[HSE] W-Pd-Ni compound WPdNi4 (F-43m, cubic): calculated energy band gap = 0.00 eV
[Stillinger-Weber (force field)] Cd7Se3Te4 (R3m, rhombohedral): volume = 31.2 Å^3/atom
[GGA-PBEsol] M'-type GdTaO4, -2% biaxial strain in the (001) plane: length of lattice vector a = 5.046 Å, lattice parameter b = 5.364 Å, cell parameter along the c axis = 5.407 Å, ρ = 9.187 g/cm³, mean nearest-neighbour distance = 1.974 Å, smallest first-neighbour distance of gadolinium = 2.317 Å; vs measured: GdTaO4 (P2/c): a = 5.17 Å (on the paper's own axes)
[SG4] Ta-In compound Ta3In (Pm-3n, cubic), at 6 GPa: D(E) averaged from about 0.2 eV below to about 0.2 eV above E_F = 1.436 states/eV per atom
[r²SCAN] copper gallium aluminum oxide Cu2GaAlO4 (P-3m1, trigonal), at 8 GPa (remark: without LO-TO splitting): highest-frequency Γ mode without LO–TO splitting = 834 1/cm
[GGA-PBEsol] Ti-Au-Al compound Ti3AuAl2 (P4/mmm, tetragonal): bulk resistivity × MFP, basal plane = 7.889 10⁻¹⁶ Ω m², ρ_0 × λ (∥ c) = 17.20 10⁻¹⁶ Ω m², Hill-averaged Poisson ratio = 0.289, v_L (polycrystal) = 5.632 km/s, polycrystalline transverse sound velocity = 3.065 km/s, elastic Debye temperature θ_D = 404.9 K
[GGA-PBEsol] Ba-Ca-Au-Zn compound BaCaAu2Zn2 (C2/m, monoclinic): length of lattice vector a = 7.948 Å, lattice parameter b = 4.574 Å, cell parameter along the c axis = 7.808 Å, ρ = 8.214 g/cm³, mean nearest-neighbour distance = 2.860 Å, average distance between Ba and its 14 nearest neighbours = 3.584 Å
[r²SCAN] BaS3 (P-421m) (remark: without LO-TO splitting): highest-frequency Γ mode without LO–TO splitting = 468 1/cm
[HSE] ordered Ta0.5Nb0.5Mo (F-43m, cubic): calculated energy band gap = 0.00 eV
[HSE] Ta-Nb-Cu-In compound TaNbCu3In3 (P4mm, tetragonal): volume = 17.2 Å^3/atom
[r²SCAN] zinc indium gallium sulfide ZnInGaS4 (I-4, tetragonal): ρ = 3.992 g/cm³, mean nearest-neighbour distance = 2.324 Å, length of lattice vector a = 5.398 Å, cell parameter along the c axis = 10.80 Å, average distance from the S site to its 3 nearest neighbors = 2.370 Å; vs measured: a = 5.3, c = 10.5 Å (defect chalcopyrite)
[HISS] TaNi (P4/mmm): bulk modulus = 229 GPa
[PET-OMat-S (machine-learned potential)] yttrium aluminum germanide YAlGe (P-6m2, hexagonal): E_f = -0.61 eV per atom
[GGA-PBEsol] MgCd2Se3 (Cmc21): maximum zone-centre phonon frequency ω_max of the modelled cell = 275.5 1/cm, formation energy referenced to the P63mc phases of CdSe and MgSe = 2.356 meV atom⁻¹
[LDA] CsK3H4 (I4/mmm) (remark: without LO-TO splitting): highest-frequency Γ mode without LO–TO splitting = 772 1/cm
[GFN1-xTB (tight binding)] bcc W, +1% uniaxial strain along [111]: volume = 17.2 Å^3/atom; vs measured: unstrained W (Im-3m): volume 15.85 Å³/atom (diffraction)
[MACE-MPA-0 (machine-learned potential)] Al4GeSb2Te (I-42m, tetragonal): volume = 28.6 Å^3/atom
[WC] Hf2As3S (P4mm): D(E) averaged from about 0.2 eV below to about 0.2 eV above E_F = 0.191 states/eV per atom
[HSE] Ni2In-type BaF2: calculated energy band gap = 7.96 eV; vs measured: BaF2 (fluorite, Fm-3m): band gap 10.59 eV (low temperature)
[r²SCAN] Ti-Nb-Mo-Al compound TiNbMoAl (P4mm, tetragonal), +5.4% shear strain between [001] and [110]: D(E) averaged from about 0.2 eV below to about 0.2 eV above E_F = 0.450 states/eV per atom, average Fermi velocity = 3.012 10⁵ m/s, total energy per atom referenced to zero strain = 11.64 meV atom⁻¹, τ_shear = 4.183 GPa
[HSE] lanthanum tantalum oxide LaTaO4 (I41/a, tetragonal), +1.2% biaxial strain in the (001) plane: wavenumber of the lowest-lying optical phonon at the Brillouin zone centre (negative if imaginary) = 74.47 1/cm
[r2SCAN+D3(BJ)-ATM] post-perovskite MgGeO3 (Cmcm, orthorhombic), +2.25% uniaxial strain along [010]: total (electronic + ionic) dielectric constant = 21.8; vs measured: unstrained MgGeO3 (Pbca): static permittivity 6.8 (polycrystal, microwave dielectric measurement)
[PET-OMat-S (machine-learned potential)] niobium vanadium silicide NbV2Si (Ama2, orthorhombic) (remark: without LO-TO splitting): highest-frequency Γ mode without LO–TO splitting = 321 1/cm
[PBEsol+SOC] Ti-Co-Au-Ga compound TiCoAuGa (I-4m2, tetragonal), at 4 GPa: calculated energy band gap = 0.00 eV